DFT results

We ran DFT (LDA) on L12 ScAl3 (space group Pm-3m) (on the lattice of ScGa3) and found that its DOS near E_F (about ±0.2 eV) is 0.294 states/eV per atom.

When Zn4SnSiO8 (space group F-43m) (+1.2% shear strain between [110] and [001]) is calculated with DFT (r2SCAN) (remark: doubtful: the differences between the cells may be largely numerical noise or rounding), the conduction-band effective mass is 0.27 m_e.

When InScO3 (space group P3m1) (on the lattice of YScO3) is calculated with PBE0, the calculated smallest valence-to-conduction band gap at the same k-point is 3.779 eV.

When MgTe (space group P6_3/mmc, no. 194) (pressure: 4 GPa) is calculated with DFT (LDA), the relative change in volume ΔV/V_0 is -7.826 %.

When Al6Se5S (space group Cm, no. 8) is calculated with r²SCAN+D3(BJ), the average volume per atom is 24 Å3/atom.

We ran DFT (PBEsol) on TiTa2N3 (space group I4/mmm, no. 139) and found that its E_form is -1.4 eV per atom.

We ran PBE0@PBE on Cs2LiYF6 (space group Fm-3m) and found that its calculated band gap E_g is 11.0 eV.

When YPtSn2 (space group P4/mmm, no. 123) is calculated with MACE-MPA-0 (machine-learned potential), the C44 is 39.56 GPa, the Poisson's ratio (Hill) is 0.350, the longitudinal sound velocity v_l (polycrystalline) is 3.595 km s⁻¹, the S-wave velocity of the polycrystalline material is 1.729 km s⁻¹ and the θ_D from elastic constants is 205.7 K.

When NaMgAs (space group P4/nmm, no. 129) (+2.4% (001) biaxial strain) is calculated with SevenNet-0+D3(BJ) (machine-learned potential), the E_strain is 4.536 meV per atom and the direction-averaged in-plane stress σ_ip (positive for tension) is 1.338 GPa.

When Hg2Zn5S6Se (space group R3m, no. 160) is calculated with Stillinger-Weber (force field) (remark: without LO-TO splitting), the highest optical phonon frequency at Γ is 458 cm⁻¹.

We ran DFT (r2SCAN) on MnSi2 (space group I4/mcm) and found that its E_form is 0.0 eV per atom.

We ran DFT (PBEsol) on Ni2Cu2N (space group P4/mmm, no. 123) (uniaxially strained by +1.6% along [110]) and found that its magnetic moment is 0.1 Bohr magnetons per atom.

We ran PET-OMat-S (machine-learned potential) on ScNbSi2 (space group Amm2) and found that its G_Hill is 38.26 GPa, its Young's modulus E in the Hill approximation is 102.9 GPa, its Poisson's ratio (Hill) is 0.345, its longitudinal sound velocity v_l (polycrystalline) is 5.845 km s⁻¹, its S-wave velocity of the polycrystalline material is 2.845 km s⁻¹ and its θ_D from elastic constants is 369.8 K.

When rocksalt AgCl (space group Fm-3m, no. 225) (+3% [001]/[110] shear strain) is calculated with DFT (PBE), the calculated band gap E_g is 0.9 eV. Measurements on unstrained AgCl (Fm-3m) find a band gap of 3.25 eV (0 K, indirect).

When alpha-quartz SiO2 (space group P3_221, no. 154) is calculated with PW91, the average volume per atom is 13 Å3/atom. In the lab, it shows a volume of 12.58 Å³/atom (298 K, diffraction).

We ran revPBE on GaAlP2 (space group P-4m2) (-0.5% biaxial strain in the (001) plane) and found that its conduction-band effective mass is 0.48 m_e.

We ran MACE-MPA-0 (machine-learned potential) on Y3Sc2GaN6 (space group P3m1, no. 156) and found that its average volume per atom is 13 Å3/atom.

We ran rSCAN on fcc Ni and found that its magnetic moment is 0.7 Bohr magnetons per atom. Measurements on it find a saturation moment per atom of 0.604 μB (fcc).

When Re3Fe3Pd2 (space group Amm2, no. 38) is calculated with DFT (PBEsol), the D_calc is 14.87 g/cc, the nearest-neighbor distance averaged over all atoms is 2.526 Å, the a is 4.226 Å, the cell length b is 5.388 Å, the lattice constant c is 9.208 Å and the mean distance between the palladium site and the 12 closest atoms is 2.674 Å.

When HfSiO4 (space group P-42_1m, no. 113) (pressure: 5 GPa) is calculated with GLLB-SC, the hole effective mass m_h* harmonically averaged over directions is 1.876 m_e.

When Au2In6Sn (space group P-3m1, no. 164) (ordered, space group P-3m1, 17% unlike pairs) is calculated with DFT (r2SCAN), the average volume per atom is 26 Å3/atom.

We ran PBE0@PBE on InGaAlP3 (space group Cm, no. 8) (uniaxially strained by -0.5% along [010]) and found that its calculated smallest valence-to-conduction band gap at the same k-point is 3.037 eV.

We ran DFT (PBEsol) on PbCdSe2 (space group R-3m, no. 166) (+1.5% (0001) biaxial strain) and found that its calculated band gap E_g is 0.2 eV.

When Hf2ZrNb2N5 (space group I4mm) is calculated with DFT (PBE), the a is 3.178 Å, the lattice constant c is 22.61 Å, the D_calc is 10.24 g/cc and the nearest-neighbor distance averaged over all atoms is 2.232 Å.

When ordered In0.5Ga0.5Sb (space group P3m1, no. 156) is calculated with DFT (PBE), the compression modulus is 40 GPa.

When w-BN (-3% (0001) biaxial strain) is calculated with non-SCC DFTB (tight binding), the E_strain is 30.12 meV per atom and the direction-averaged in-plane stress σ_ip (positive for tension) is -27.56 GPa.

We ran PET-MAD-S 1.6+D3(BJ) (machine-learned potential) on ordered MoSe0.5Te1.5 (space group P3m1, no. 156) (uniaxially strained by +1% along [11-20]) (remark: without LO-TO splitting) and found that its highest optical phonon frequency at Γ is 312 cm⁻¹.

When HfSn2Se6 (space group P-3m1, no. 164) is calculated with DFT (LDA) (remark: doubtful: it includes the strain energy of another functional's geometry), the E_form is -0.7 eV per atom.

We ran DFT (r2SCAN) on Rb12IClBr10 (space group C2/m, no. 12) (pressure: 4.5 GPa) and found that its longest center-to-vertex distance in the I coordination polyhedron is 3.930 Å and its relative change in volume ΔV/V_0 is -15.72 %.

We ran SevenNet-0+D3(BJ) (machine-learned potential) on ordered Sb2Se0.5Te2.5 (space group P1, no. 1) and found that its G_Hill is 12.20 GPa, its Young's modulus E in the Hill approximation is 33.54 GPa, its Poisson's ratio (Hill) is 0.374, its longitudinal sound velocity v_l (polycrystalline) is 3.044 km s⁻¹, its S-wave velocity of the polycrystalline material is 1.365 km s⁻¹ and its θ_D from elastic constants is 146.7 K.

We ran DFT (PBEsol) on ScNbO4 (space group P-4m2, no. 115) (remark: doubtful) and found that its conduction-band effective mass is 0.60 m_e.

When SrPbTi2O6 (space group P4/mmm, no. 123) (+1% (001) biaxial strain) is calculated with HSE03, the calculated band gap E_g is 2.9 eV. In the lab, Pb0.5Sr0.5TiO3 (alloy) shows an optical gap of 3.55 eV (film).